DFT results

Compound & Symmetry & Case & Method & Result & expt. \\
\hline
BeSiP$_2$ & Pna2$_1$ & - & HSE06 & computed minimum direct band gap 2.049 eV & - \\
NbRh & Cmmm & - & r2SCAN+D3(BJ) & V/N 15.5 Å3/atom & NbRh (P4/mmm): volume = 15.38 Å³/atom (diffraction) \\
Ga$_7$AlSb$_8$ & R3m & - & r2SCANh & computed E$_{gap}$ 0.88 eV & - \\
Pd$_3$O$_8$ & R$\bar{3}$ & in the unit cell of Ni$_3$O$_8$ & SevenNet-l3i5 (machine-learned potential) & lowest zone-center optical phonon frequency (negative if imaginary) 129.3 cm-1 & - \\
SnTeSe & P1 & - & rVV10 & V/N 29.6 Å3/atom & - \\
SrAg$_2$Al$_3$ & P6/mmm & - & BEEF-vdW & computed E$_{gap}$ 0.00 eV & - \\
ScCu$_4$Ga & F$\bar{4}$3m & - & r2SCAN & V/N 13.6 Å3/atom & - \\
Be$_5$Pt & F$\bar{4}$3m & - & PBEsol & V/N 8.7 Å3/atom & - \\